{"compound": "tetragonal SnAlAgS₄", "space_group": "I4̄, No. 82", "method": "DD-r²SCANH with spin-orbit coupling", "computed band gap [eV]": 3.22}
{"compound": "wurtz-stannite CdAg₂GeS₄", "method": "HSE06+D3", "computed band gap [eV]": 1.87, "observed": "CdAg2GeS4 (Pna21): band gap 2.32 eV (UV/vis/NIR diffuse reflectance)"}
{"compound": "rhombohedral PtPd₃Rb₂O₆", "space_group": "R3̄m, No. 166", "method": "r2SCAN", "computed band gap [eV]": 1.27}
{"compound": "orthorhombic SnAg₂BaS₄", "space_group": "I222, No. 23", "method": "HSE06", "computed band gap [eV]": 1.39, "observed": "band gap 1.77 eV (powder, UV-Vis-NIR diffuse reflectance)"}
{"compound": "Mg(OH)F", "space_group": "Pnma", "method": "r2SCAN", "computed band gap [eV]": 5.73}
{"compound": "monoclinic TaNaN₂", "space_group": "P2/c, No. 13", "system": "no spin", "method": "r2SCAN", "computed band gap [eV]": 1.71}
{"compound": "cubic calcium fluoride (CaF₂)", "space_group": "Fm3̄m, No. 225", "method": "DD-RSH-CAM", "computed band gap [eV]": 13.41, "observed": "band gap 12.0 eV (fluorite)"}
{"compound": "hexagonal Zn₂CuCa₂P₃", "space_group": "P6₃/mmc, No. 194", "method": "HSE06", "computed band gap [eV]": 0.88}
{"compound": "orthorhombic Ga₅Pd₂Sc₅", "space_group": "Immm, No. 71", "method": "PBEsol", "computed band gap [eV]": 0.00}
{"compound": "LuAg16Ga7Al8S32", "space_group": "I-4", "method": "r²SCANh", "computed band gap [eV]": 2.75}
{"compound": "CuGa2AsSe2", "space_group": "Cm", "method": "HSE06+D3", "computed band gap [eV]": 1.28}
{"compound": "Pr2Pt6Ga", "space_group": "C2/m", "method": "r2SCAN", "remark": "4f levels left out", "computed band gap [eV]": 0.00}
{"compound": "tetragonal Zn₂AsI", "space_group": "I4̄2d, No. 122", "method": "HSE06", "computed band gap [eV]": 2.14}
{"compound": "Cs2Zr(BO3)2", "space_group": "R-3m", "method": "HSE06", "computed band gap [eV]": 5.22}
{"compound": "monoclinic CdAg₂GeTeS₃", "space_group": "Cm, No. 8", "method": "HSE06", "computed band gap [eV]": 1.12}
{"compound": "tetragonal gallium vanadate (GaVO₄)", "space_group": "I4̄, No. 82", "method": "r2SCAN", "computed band gap [eV]": 3.78}
{"compound": "monoclinic Nb₂TiC₂", "space_group": "C2/c, No. 15", "method": "r2SCAN", "computed band gap [eV]": 0.00}
{"compound": "cubic HfAs", "space_group": "Fm3̄m, No. 225", "method": "r2SCAN", "computed band gap [eV]": 0.00}
{"compound": "orthorhombic ZnCd₂Te₂S", "space_group": "Cmc2₁, No. 36", "method": "G0W0 with spin-orbit coupling", "computed band gap [eV]": 2.02}
{"compound": "AgZn2AlO4", "space_group": "I-42m", "method": "DD-r²SCANH with spin-orbit coupling", "computed band gap [eV]": 2.83}
{"compound": "SrNd2O4", "space_group": "Pnma", "method": "HSE06", "remark": "4f levels left out", "computed band gap [eV]": 4.76}
{"compound": "orthorhombic CrSI", "space_group": "Pmmn, No. 59", "method": "HSE06", "computed band gap [eV]": 1.40}
{"compound": "cubic GeSi₁₅F₆₄", "space_group": "P4̄3m, No. 215", "method": "HSE06", "computed band gap [eV]": 9.28}
{"compound": "defect chalcopyrite zinc aluminum selenide", "method": "evGW0", "computed band gap [eV]": 4.05, "observed": "band gap 3.68 eV (single crystal, 10 K, direct, from A exciton series limit, E||c, excitonic reflection spectra)"}
{"compound": "trigonal AlGeTe₃", "space_group": "P3̄1m, No. 162", "method": "r2SCAN", "computed band gap [eV]": 1.41}
{"compound": "triclinic NbSn₄Hg₃Ag₈Se₁₆", "space_group": "P1, No. 1", "method": "HSE06", "computed band gap [eV]": 0.50}
{"compound": "rhombohedral Rh₄Mn₃LaO₁₂", "space_group": "R3̄, No. 148", "method": "HSE06", "computed band gap [eV]": 2.46}
{"compound": "triclinic Au₁₅Ag₄₀Li", "space_group": "P1, No. 1", "method": "r2SCAN", "computed band gap [eV]": 0.00}
{"compound": "cubic Al₂HgO₄", "space_group": "Fd3̄m, No. 227", "method": "HSE06", "computed band gap [eV]": 2.92}
{"compound": "tetragonal CdBeGe₂As₄", "space_group": "I4̄, No. 82", "system": "start: r²SCAN", "method": "GW (G0W0@r²SCAN)", "computed band gap [eV]": 1.15}
{"compound": "orthorhombic Bi₂Pb₄S₇", "space_group": "Cmcm, No. 63", "method": "G0W0 with spin-orbit coupling", "computed band gap [eV]": 0.53}
{"compound": "monoclinic BiLa₃S₆", "space_group": "P2₁/m, No. 11", "method": "HSE06 with spin-orbit coupling", "computed band gap [eV]": 1.75}